At the HSE06+D3(BJ) level, MoHfS3Te in P3m1 (at 0.5 GPa) shows a near-Fermi-level density of states (DOS, window half-width ≈ 0.2 eV) of 0.477 states/eV per atom. According to MACE-MPA-0 (machine-learned potential), AlScMgO4 in Imma has a lowest zone-center optical phonon frequency (negative if imaginary) of 148.3 1/cm. At the GFN1-xTB (tight binding) level, ordered Ge0.3Si0.7 in R3m (+1.5% biaxial strain in the (0001) plane) shows a strain energy per atom of 5.123 meV atom⁻¹ and a mean in-plane stress σ∥ (positive = tensile) of 2.353 GPa. According to EAM (force field), WTa4 in R-3m (-4.5% uniaxial strain along [11-20]) has a V/N of 17.3 A^3/atom. According to hybrid DFT (HSE06), PbAg2Br4 in C2/m (+1.5% biaxial strain in the (010) plane) (remark: doubtful: the k-points may have missed a band edge, or a crossing of bands) has a computed E_gap of 3.48 eV. At the PBEsol+U+SOC level, Lu3SeP2 in Immm shows a near-Fermi-level density of states (DOS, window half-width ≈ 0.2 eV) of 0.233 states/eV per atom. At the DFT (PBEsol) level, Ba2ScBiO6 in R-3 (+2% biaxial strain in the (0001) plane, other dimensions held) (remark: without LO-TO splitting) shows a highest-frequency Γ mode without LO–TO splitting of 651 1/cm. At the DFT (PBEsol) level, chalcopyrite AlCuSe2 (+1% biaxial strain in the (100) plane) (remark: doubtful) shows a static εr of 10.3. In the lab, unstrained AlCuSe2 (I-42d) shows a static permittivity of 8.28 (in the basal plane, polarised infrared reflectivity). According to PET-OMat-S (machine-learned potential), AuAgZr in I4mm has a lowest zone-center optical phonon frequency (negative if imaginary) of 107.8 1/cm. According to MS-PBEl, GaFe5 in Cmmm has a near-Fermi-level density of states (DOS, window half-width ≈ 0.2 eV) of 0.594 states/eV per atom, a spin polarisation of the electronic states near the Fermi level of -20.35 % and a max. atomic spin moment ms of 2.586 μB. At the DFT (LDA) level, zinc-blende ZnO (-2.4% uniaxial strain along [110]) shows a V/N of 11.4 A^3/atom. Experiment gives unstrained ZnO (P63mc) a volume of 11.90 Å³/atom (293 K, diffraction). At the hybrid DFT (HSE06) level, PbVO2 in R-3m shows a net magnetization of 0.49 μB/atom. According to DFT (r2SCAN), wurtzite MgTe (+1.5% shear strain between [11-20] and [0001]) has a strain energy per atom of 0.277 meV atom⁻¹ and a tangential stress of 0.176 GPa. At the HSE06+BSE level, ScGaAl2N4 in P3m1 (-1.5% uniaxial strain along [0001]) shows an Eb (lowest direct exciton) of 0.347 eV, an energy of the first bright exciton of 4.001 eV and an index of refraction n at a wavelength of 589 nm accounting for electron-hole attraction of 2.438. At the DFT (PBEsol) level, Na2K2STe in P4mm shows a V/N of 29.7 A^3/atom. At the PBEsol+DMFT level, AuNi in P4/nmm (at 8 GPa) shows a largest paramagnetic-state d-shell local moment at long times of 0.362 μB, a maximum short-time (τ = 0) d-shell moment of 1.023 μB and a quasiparticle mass renormalisation of 2.459. According to EAM (force field), NiCuMo2Ti8 in I4/mmm has an elastic modulus C44 of 84.41 GPa, a ν (Hill average) of 0.334, an aggregate compressional wave velocity VP of 5.723 km s⁻¹, a transverse elastic wave velocity in the polycrystal of 2.856 km s⁻¹ and a Debye temperature ΘD from the average sound velocity of 377.1 K. According to PET-OMat-S+D3(BJ) (machine-learned potential), 1T-HfSe2 in P-3m1 (at 6 GPa) (remark: without LO-TO splitting) has a highest-frequency Γ mode without LO–TO splitting of 236 1/cm. According to hybrid DFT (HSE06), Sc2SSe2 in Immm (at 3 GPa) has a computed minimum vertical band gap of 1.789 eV. According to DFT (r2SCAN), GeZr2C3 in P3m1 has a V/N of 15.0 A^3/atom. According to HSE06+D3, AgH4MoNO4 in I-4 has a computed minimum vertical band gap of 4.922 eV. At the MACE-MPA-0 (machine-learned potential) level, Ga5AlN6 in Cmmm (+2% biaxial strain in the (001) plane) shows a V/N of 9.7 A^3/atom. At the hybrid DFT (HSE06) level, CdPb4S3Se2 in I4mm shows a computed E_gap of 0.76 eV. According to WC, TlAgTe in P4/nmm has an average electron effective mass of 0.15 m₀. At the PET-OMat-S (machine-learned potential) level, Zn6S5Te in P3m1 shows a formation energy from the elements of -0.72 eV/atom. At the hybrid DFT (HSE06) level, RhIn6 in P4/mmm (on the lattice of NiIn6) shows a near-Fermi-level density of states (DOS, window half-width ≈ 0.2 eV) of 0.476 states/eV per atom. According to DFT (r2SCAN), Sn3Ga2La4Ge3 in C2 has a lowest zone-center optical phonon frequency (negative if imaginary) of -31.81 1/cm. According to PET-OMAD-S (machine-learned potential), Bi2NbHf3P2 in P3m1 (on the lattice of Hf3ZrBi2P2) has a lowest zone-center optical phonon frequency (negative if imaginary) of 64.46 1/cm. According to DFT (PBEsol), NbCo2Si2 in I4/mmm has an elastic modulus C33 of 389.7 GPa, an elastic modulus C44 of 107.7 GPa, a ν (Hill average) of 0.276, an aggregate compressional wave velocity VP of 7.309 km s⁻¹, a transverse elastic wave velocity in the polycrystal of 4.065 km s⁻¹ and a Debye temperature ΘD from the average sound velocity of 581.1 K. At the r²SCAN+D3(BJ) level, InSb in P4/nmm shows a theoretical density of 6.793 g/cm3, an average nearest-neighbor distance ⟨dNN⟩ of 2.972 Å, a unit-cell parameter a of 4.787 Å, a unit-cell parameter c of 5.047 Å and a ⟨d⟩ from the Sb site to its 4 NNs of 2.972 Å. Experimentally, InSb (F-43m) has a density of 5.789 g/cm³ (single crystal, 293 K). At the MS-B86bl level, ScYCO in P6_3mc shows a reciprocal of the direction-averaged inverse hole effective mass of 1.137 m₀. At the DFT (PBEsol) level, Ga3Al2P5 in Imm2 (remark: without LO-TO splitting) shows a highest-frequency Γ mode without LO–TO splitting of 444 1/cm.